Task: estimate the r²SCAN result for orthorhombic CaAl4 [Fmmm].
Answer: calculated E_gap 0.00 eV

Q: What does DFT-LDA give for the (0 1 0) monoclinic ordered LiBr0.5I0.5 surface [Cm] (4.3 Å thin film)?
A: The ionization potential (IP) is 6.97 eV.

Q: What does HSE give for orthorhombic Sc2AlP3 [C222]?
A: The volume per atom is 24.1 Å³/atom.

Q: What does HSEsol give for the (1 0 0) tetragonal CdZn2SeTe2 surface [I-4m2] (8.6 Å thin film)?
A: The calculated E_gap is 2.09 eV.

Task: estimate the HSE result for a slab cut parallel to the (100) plane of Ca2Pd2Bi (approximately 8 Å thick, indexed in the ordered unit cell, with Mg on the outermost Ca sites) (remark: doubtful).
Answer: work function Φ 3.63 eV

Task: estimate the GGA-PBEsol result for a Cl substitutional on P (Cl(P)) in orthorhombic SrGaP [Pnma] (1 out of 8).
Answer: energy of substitution -0.55 eV

Q: What does HSE give for the (110) surface of Fe3CoPt4 [P4/mmm] (9.5 Å film) (remark: doubtful: the cells may be in different spin or electronic states, so their differences needn't come from the stated change)?
A: The total magnetic moment per atom is 1.76 μB per atom.

Task: estimate the MACE-MPA-0 (machine-learned potential) result for tetragonal Nb4Mo3Cr [P4/mmm].
Answer: G_VRH 62.08 GPa, Hill Young's modulus E_H 171.8 GPa, C11 441.7 GPa, C12 143.7 GPa, C13 145.4 GPa and C33 460.6 GPa

Q: What does BEEF-vdW give for a vanadium substitutional on Ti (site 1 of 2) in hexagonal Ti3Ni13 [P-6m2] (11.1% V doping)?
A: The electronic DOS in a window of about ±0.4 eV centered on the Fermi energy is 1.065 states/eV per atom, the spin polarization ratio near the Fermi energy is -17.66 %, the net spin magnetization integrated over the cell is 4.837 Bohr magnetons and the maximum atom-resolved spin moment is 0.486 Bohr magnetons.

Q: What does rVV10 give for triclinic Hf2Nb2Se3STe4 [P1]?
A: The formation enthalpy is -0.80 eV/atom.

Q: What does HSE give for an Ir substitutional on Ta (Ir(Ta)) in alpha-Ta2C (1 out of 18) (remark: doubtful: it includes the strain energy of another functional's geometry)?
A: The energy of substitution is 2.12 eV.

In the lab, undoped BaPdI4O12 (P1) shows a band gap of 1.97 eV (UV-vis diffuse reflectance).
Q: What does vdW-DF-cx give for a neutral O monovacancy (V(O)) (site 4 of 12) in triclinic BaPdI4O12 [P1] (cell size N_atoms = 36)?
A: The calculated widest DOS gap near the Fermi level E_F is 1.411 eV and the calculated occupied-unoccupied gap is 1.411 eV.

Task: estimate the DFT-LDA result for I substituting for Se (site 7 of 9) in Hf5SSe9 [P1] (1 in 18).
Answer: calculated widest DOS gap near the Fermi level E_F 0.466 eV and calculated occupied-unoccupied gap 0.000 eV

Task: estimate the HSE result for a neutral C interstitial in Hf5Ge3N [P63/mcm] (36-atom cell, from the pure elements) (remark: doubtful: it includes the strain energy of another functional's geometry).
Answer: energy of formation 2.02 eV

Q: What does HSE give for the (0 1 0) monoclinic NiWO4 surface [P2_1/c] (4.7 Å thin film)?
A: The total magnetic moment per atom is 0.33 μB per atom.

Task: estimate the r²SCAN result for the (1 0 0) alpha-Mg2C3 surface (7.9 Å thin film).
Answer: surface energy per unit area 1.54 J m-2

Task: estimate the EAM (force field) result for orthorhombic Fe5Ni6Cu [Cmmm].
Answer: volume per atom 11.4 Å³/atom

Q: What does GGA-PBEsol give for the (1 1 0) tetragonal Ti4WRu3 surface [P4/mmm] (8.6 Å thin film)?
A: The surface energy per unit area is 2.87 J m-2.

Q: What does HSE give for a Sn substitutional on Al (Sn(Al)) in orthorhombic RuNiGaAl [Pmmm] (25% Sn doping)?
A: The electronic DOS in a window of about ±0.4 eV centered on the Fermi energy is 0.277 states/eV per atom.

Task: estimate the r²SCAN result for a neutral O vacancy (site 3 of 3) in KTaO3 [Cmmm] (30-atom cell).
Answer: mean radial displacement of the defect's first coordination shell (positive outward) 0.079 angstrom and maximum atomic displacement in the host lattice 0.088 angstrom

Task: estimate the HSE result for a neutral S vacancy (site 2 of 6) in Mg3Cd2HgS6 [Cm] (36-atom cell).
Answer: calculated widest DOS gap near the Fermi level E_F 3.004 eV and calculated occupied-unoccupied gap 3.004 eV

Q: What does r²SCAN give for the (11-20) rhombohedral V2AlN surface [R-3m] (8.6 Å thin film)?
A: The work function Φ is 3.90 eV.

Q: What does r2SCAN+rVV10+SOC give for the (1 1 0) tetragonal HfPd2Cu surface [P4/mmm] (9.4 Å thin film) (remark: doubtful: it includes the strain energy of another functional's geometry)?
A: The surface energy per unit area is 1.80 J m-2.

Task: estimate the MEAM (force field) result for the (010) surface of Pt5Cu7 [C2/m] (12.1 Å film).
Answer: surface energy per unit area 1.66 J m-2

Task: estimate the PET-OMat-S (machine-learned potential) result for the (0 1 0) orthorhombic MnCoGe surface (5.6 Å thin film).
Answer: surface energy per unit area 1.87 J m-2

Task: estimate the GGA-PBEsol result for Pt substituting for Li (site 1 of 3) in Li7TaO6 [R3] (1 in 28).
Answer: energy of substitution 6.25 eV

Q: What does PBEsol+DMFT give for the (0 0 1) tetragonal Mn2Ge surface [I4/mmm] (6.1 Å thin film)?
A: The calculated E_gap is 0.00 eV.

Q: What does GGA-PBEsol give for the (11-20) rhombohedral RbNbCl6 surface [R-3m] (19.2 Å thin film) (remark: doubtful: this method may have relaxed the cell to another structure than the given one)?
A: The E_vac − E_CBM is 5.17 eV.

Q: What does r²SCAN give for the (11-20) rhombohedral MgY2GeO6 surface [R-3] (8.1 Å thin film)?
A: The ionization potential (IP) is 6.56 eV.

In the lab, bulk CdSnO3 (perovskite) shows a band gap of 3.0 eV.
Q: What does HISS+SOC give for the (11-20) rhombohedral CdSnO3 surface [R3c] (5.5 Å thin film)?
A: The calculated E_gap is 3.23 eV.

Q: What does HSE give for PbCd3Se4 [Cm]?
A: The G_VRH is 6.60 GPa, the Hill Young's modulus E_H is 18.28 GPa, the VRH Poisson's ratio is 0.385, the longitudinal sound velocity v_l (polycrystalline) is 2.433 km s⁻¹, the transverse elastic wave velocity in the polycrystal is 1.051 km s⁻¹ and the Debye temperature Θ_D from the average sound velocity is 113.9 K.

Q: What does r2SCAN+rVV10 give for the neutral Al self-interstitial (Al(i)) in tetragonal MgAl2Se4 [I-4] (35-atom host supercell, chemical potentials taken from the elemental phases) (remark: doubtful: it includes the strain energy of another functional's geometry)?
A: The energy of formation is 3.27 eV.